Simulation summary

vdW-DF-C09 predicts that trigonal S<sub>3</sub>SeW<sub>2</sub> [P3m1] has an atomic volume of 17.9 Å³ per atom.

PET-OMAD-S (machine-learned potential) predicts that monoclinic C<sub>4</sub>Ta<sub>3</sub>V [P2<sub>1</sub>/m] (under biaxial strain of +1% in the (001) plane) has an atomic volume of 10.6 Å³ per atom.

r²SCAN predicts that monoclinic AlGa<sub>3</sub>N<sub>2</sub>P<sub>2</sub> [Cm] (-1.6% [010] uniaxial strain) has an atomic volume of 15.2 Å³ per atom.

MACE-MPA-0 (machine-learned potential) predicts that tetragonal NbO<sub>4</sub>Ti [P-4m2] (under an applied pressure of 8 GPa) has an atomic volume of 10.2 Å³ per atom.

MACE-MPA-0 (machine-learned potential) gives GaSbO4 [P3121] an atomic volume of 16.1 Å³ per atom.

SevenNet-0 (machine-learned potential) predicts that hexagonal BaPt<sub>5</sub> [P6/mmm] has an atomic volume of 20.0 Å³ per atom.

GGA-PBE gives cubic LiMoTa<sub>2</sub> [Fm-3m] an atomic volume of 16.4 Å³ per atom.

Experiment gives Cl6Cs2NaY (Fm-3m) a volume of 30.97 Å³/atom (diffraction). GGA-PBEsol predicts that double perovskite Cl<sub>6</sub>Cs<sub>2</sub>NaY has an atomic volume of 30.3 Å³ per atom.